formula	symmetry	system	functional	remark	result	lab value
tetragonal Ca5OSe4	I4/mmm	-	GGA-PBEsol	-	electron effective mass m* 0.44 m0	-
rhombohedral CuGaCr2Se6	R3	+1% [0001] uniaxial strain, lateral dimensions fixed	LDA	-	D(E) averaged from about 0.2 eV below to about 0.2 eV above EF 0.345 states/eV per atom; spin polarisation in the vicinity of the Fermi level 50.07 %; maximum atom-resolved spin moment 2.307 μB	-
Cu2CdSnTe2S2	Fmm2	-	GGA-PBEsol	-	maximum first-shell Sn–neighbour separation r_max 2.745 angstrom	-
Fe2GaSi	P-6m2	-	MACE-MPA-0 (machine-learned potential)	without LO-TO splitting	top zone-centre optical mode 364 cm⁻¹	-
tetragonal ordered Ba0.5Ca0.5FCl	P4mm	+1.6% [001] uniaxial strain, lateral dimensions fixed	HSE06@PBE	-	calculated energy band gap 6.50 eV	-
rhombohedral MgSnSeTe	R3m	-	LDA	doubtful: it includes the strain energy of another functional's geometry	E_f -0.63 eV per atom	-
hexagonal ZnS (zinc monosulfide)	P63mc	-	GGA-PBE	-	lattice parameter a 3.846 angstrom; unit-cell edge length c 43.99 angstrom; ρ_calc 4.019 g/cm^3; nearest-neighbor distance averaged over all atoms 2.356 angstrom; shortest center-to-vertex distance in the S coordination polyhedron 2.355 angstrom; maximum first-shell S–neighbour separation r_max 2.360 angstrom	ZnS (α, wurtzite, P63mc): density = 4.08 g/cm³
CdZnSSe	Pmm2	-	PET-MAD-S 1.6 (machine-learned potential)	-	E_f -0.85 eV per atom	-
rhombohedral ScVAs2	R-3m	(0001) in-plane biaxial strain of -1.6%	GGA-PBEsol	-	D(E) averaged from about 0.2 eV below to about 0.2 eV above EF 0.997 states/eV per atom; Fermi-surface average of vF 2.027 10⁵ m/s; spin polarisation in the vicinity of the Fermi level 67.39 %; maximum atom-resolved spin moment 1.445 μB; strain energy 4.687 meV/atom; average in-plane normal stress (+ tensile, − compressive) -2.491 GPa	-
Ca4Cl5F3	P-43m	-	LDA	doubtful: it includes the strain energy of another functional's geometry	E_f -3.11 eV per atom	-
tetragonal FePt3	P4/mmm	[001] axis strained uniaxially by -1.6%	GGA-PBEsol	-	D(E) averaged from about 0.4 eV below to about 0.4 eV above EF 0.938 states/eV per atom; maximum atom-resolved spin moment 3.221 μB; strain energy 2.277 meV/atom; uniaxial stress (tension positive) -3.023 GPa	unstrained FePt3 (Pm-3m): ordered moment = 3.3 μB (for Fe, neutron diffraction)
tetragonal HfMn4Al8	I4/mmm	+2.25% [110]/[001] shear strain	GGA-PBE	-	nearest-neighbor distance averaged over all atoms 2.540 angstrom; shortest center-to-vertex distance in the Al coordination polyhedron 2.488 angstrom; maximum first-shell Al–neighbour separation r_max 3.193 angstrom	-
NbWS4	-	freestanding sheet	GGA-PBEsol	-	vacuum work function 5.96 eV	-
monoclinic Ni3Al4	C2/m	-	GGA-PBEsol	-	D(E) averaged from about 0.2 eV below to about 0.2 eV above EF 0.499 states/eV per atom	-
Ba2ZrPbO6	P4/mmm	+1.5% uniaxial strain along [001]	PW91	-	volume 16.1 Å³/atom	-
tetragonal TlAuBi2	P4/mmm	-	SevenNet-0 (machine-learned potential)	doubtful: it relaxed to a cell whose proportions differ from the given one's by over 8%	volume 28.7 Å³/atom	-
tetragonal PtTl2	I4/mcm	-	LDA	doubtful	D(E) averaged from about 0.2 eV below to about 0.2 eV above EF 0.342 states/eV per atom	-
monoclinic ordered Hf0.25Ti0.75O2	Pm	(001) in-plane biaxial strain of -1%	GGA-PBEsol	-	lattice parameter a 5.973 angstrom; b lattice parameter 3.752 angstrom; unit-cell edge length c 9.257 angstrom; ρ_calc 3.603 g/cm^3; nearest-neighbor distance averaged over all atoms 1.851 angstrom; shortest center-to-vertex distance in the Hf coordination polyhedron 1.914 angstrom	-
orthorhombic ordered In0.5Ga0.5P0.5Sb0.5	Pmm2	-	GGA-PBEsol	-	lattice parameter a 4.186 angstrom; b lattice parameter 4.251 angstrom; unit-cell edge length c 6.033 angstrom; ρ_calc 5.216 g/cm^3; nearest-neighbor distance averaged over all atoms 2.519 angstrom	-
WMoS2Se2	Pm	-4.5% biaxial strain in the (001) plane, other dimensions held	PBE+D3(BJ)	without LO-TO splitting	top zone-centre optical mode 449 cm⁻¹	-
W3N8	Cmmm	-	LDA	-	D(E) averaged from about 0.4 eV below to about 0.4 eV above EF 0.777 states/eV per atom	-
trigonal Sn4Pb4C5Ge3	P3m1	-	rev-vdW-DF2	-	lattice parameter a 3.596 angstrom; unit-cell edge length c 31.18 angstrom; ρ_calc 7.519 g/cm^3; nearest-neighbor distance averaged over all atoms 2.436 angstrom	-
tetragonal RuCoPtAl3	P4mm	-	r²SCAN	-	net magnetization 0.07 μ_B/atom	-
AlB2-type BaGa2	P6/mmm	-	GGA-PBEsol	-	electronic DOS g(EF) 0.777 states/eV per atom; Fermi-surface average of vF 2.772 10⁵ m/s	-